Computed values

* Ni: DFT-PBE net magnetic moment 0.63 μB per atom [lab value: saturation moment per atom = 0.62 μB (fcc)]
* orthorhombic WCrGe2Si2 (Amm2), -2% biaxial strain in the (100) plane: DFT (LDA) (remark: doubtful) density of states within about 0.2 eV of the Fermi level 0.140 states/eV per atom
* orthorhombic In2GaSbAs2 (Imm2): DFT-PBE volume 29.7 Å³ per atom
* orthorhombic V2RhCoGe2 (Pmn21): DFT-r2SCAN volume 13.4 Å³ per atom
* tetragonal MgSnSe2 (P4/nmm): r2SCAN+rVV10 hole mass (harmonic mean over directions) 0.858 m_e
* rhombohedral TaWC2 (R-3m), -1.2% uniaxial strain along [1-100]: DFT-PBE lattice constant a 3.109 Å, lattice constant c 15.37 Å, density 14.95 g/cm³, mean distance to the nearest neighbour 2.199 Å, shortest distance from Ta to its first shell of neighbours 2.214 Å, longest distance from Ta to its first shell of neighbours 2.225 Å
* 4H-SiC (P63mc), -1.5% biaxial strain in the (0001) plane: PBE+D3 hole mass (harmonic mean over directions) 0.753 m_e [lab value: unstrained SiC (4H, P63mc): hole mass = 1 m_e (density-of-states)]
* InTe, nanosheet, +2% biaxial strain in its plane: DFT-PBE hole mass (harmonic mean over directions) 2.107 m_e, energy relative to the unstrained cell 4.703 meV/atom, mean in-plane stress, positive in tension 0.958 N/m
* cubic PbZrO3 (Pm-3m), on the lattice of PbTiO3: SCAN calculated band gap 2.77 eV
* rhombohedral V6GaSn4 (R-3m): DFT-PBE net magnetic moment 0.00 μB per atom
* MoReS4, sheet: DFT-r2SCAN work function 4.64 eV
* trigonal ordered Mg0.5Zn0.5Se (P3m1), +1.6% biaxial strain in the (0001) plane: DFT-PBEsol (remark: without LO-TO splitting) highest zone-center phonon frequency 286 cm⁻¹
* cubic TiO2 (Fd-3m): DFT-PBEsol (remark: doubtful) hole mass (harmonic mean over directions) 1.300 m_e [lab value: TiO2 (anatase, I41/amd): hole mass = 0.8 m_e (298 K)]
* SiGe (I-4m2): DFT-PBEsol density 5.032 g/cm³, mean distance to the nearest neighbour 2.559 Å, lattice constant a 4.933 Å, lattice constant c 2.731 Å, mean distance from the Si site to its 6 nearest neighbours 2.617 Å
* monoclinic YScAl2N4 (Cm): DFT (LDA) mean electron effective mass 0.33 electron masses
* monoclinic ScInAlN3 (Cm), -1.2% biaxial strain in the (001) plane: DFT-PBEsol calculated band gap 1.99 eV
* Al2PAs (P-4m2), -2.4% biaxial strain in the (001) plane: PET-MAD-S 1.6 (machine-learned potential) energy relative to the unstrained cell 9.203 meV/atom, mean in-plane stress, positive in tension -2.953 GPa
* NaCrNbS4 (P2/m): DFT-PBEsol net magnetic moment 0.35 μB per atom
* tetragonal FeS (P4/nmm), +0.8% biaxial strain in the (001) plane: r2SCAN+rVV10 density of states within about 0.2 eV of the Fermi level 0.475 states/eV per atom, mean Fermi velocity 3.385 10⁵ m/s
* orthorhombic Hf2MoCN2 (Imm2): DFT-PBE calculated band gap 0.00 eV
* rhombohedral ordered Sn0.25Si0.75 (R3m), +1.5% uniaxial strain along [11-20], other dimensions held: AM05 lowest optical phonon at the zone centre (negative if imaginary) 77.76 cm⁻¹
* orthorhombic TiW (Cmmm), +2% biaxial strain in the (001) plane: EAM (force field) (remark: without LO-TO splitting) highest zone-center phonon frequency 283 cm⁻¹
* hexagonal YIn2GaO6 (P-6m2): MACE-MPA-0 (machine-learned potential) lowest optical phonon at the zone centre (negative if imaginary) 64.33 cm⁻¹
* AlCu (Imma): DFT-PBE volume 13.8 Å³ per atom [lab value: AlCu (C2/m): volume = 14.03 Å³/atom (diffraction)]
* Mg2GeZnS4 (P4mm), +4.5% shear strain between [100] and [001]: PET-OMAD-S (machine-learned potential) energy relative to the unstrained cell 4.403 meV/atom, shear stress 1.762 GPa
* cubic SrCl2: DFT-PBE volume 29.2 Å³ per atom [lab value: volume = 28.30 Å³/atom (diffraction)]
* tetragonal KIF4 (I4/mcm): DFT-PBEsol calculated band gap 2.87 eV
* AlB2-type VB2 (P6/mmm): SCAN volume 7.7 Å³ per atom [lab value: volume = 7.82 Å³/atom (diffraction)]
* cubic SrSnO3, at 16 GPa: WC mean electron effective mass 0.22 electron masses
* monoclinic Ti2P2As3Cl3 (Cm): DFT (LDA) (remark: without LO-TO splitting) highest zone-center phonon frequency 488 cm⁻¹
* Ba2TiSnO6 (Pmm2), +0.5% biaxial strain in the (010) plane: DFT-PBEsol energy relative to the unstrained cell 0.453 meV/atom, mean in-plane stress, positive in tension 1.320 GPa
* hexagonal BAlN2 (P-6m2): GW (G0W0 from PBEsol) calculated band gap 3.93 eV